Task: estimate the PBE result for rutile SnO2 (P42/mnm).
Answer: a 4.832 angstrom, unit-cell parameter c 3.243 angstrom, density 6.611 g/cm^3 and mean NN distance 2.092 angstrom
When it is measured, a = 4.737, c = 3.186 Å (rutile, 298 K) and the density is 7 g/cm³ (tetragonal).

Q: What does PBE give for m-ZrO2 ((001) in-plane biaxial strain of +2.25%)?
A: The a is 5.292 angstrom, the unit-cell edge length b is 5.346 angstrom, the unit-cell parameter c is 5.281 angstrom, the density is 5.576 g/cm^3, the mean NN distance is 2.124 angstrom and the minimum first-shell coordination distance d_min of O is 2.092 angstrom.
In the lab, ZrO2 (P21/c) shows a = 5.147, b = 5.204, c = 5.313 Å (X-ray powder diffraction, on the paper's own axes). In the lab, unstrained ZrO2 (α, P21/c) shows a density of 5.68 g/cm³.